First-principles data

Crystal	Symmetry	Case	Theory	Remark	Result	expt.
GeO2	C2221	-	PBE	without LO-TO splitting	highest optical phonon frequency at Γ 1000 1/cm	GeO2 (rutile, P42/mnm): highest zone-centre phonon 870 cm⁻¹ (single crystal, nonpolarized backscattering Raman)
MgSe7Zn6	R3m	+1.6% biaxial strain in the (0001) plane, other dimensions held	PBE+D3(BJ)	-	m_h* (harmonic average over directions) 0.301 m₀	-
Cs2HgCl4	P21	-0.8% biaxial strain in the (010) plane	PBEsol	doubtful	m_h* (harmonic average over directions) 1.429 m₀	-
vacancy-ordered double perovskite cesium chloroplatinate	Fm-3m	-	PBEsol	-	m_h* (harmonic average over directions) 3.282 m₀	-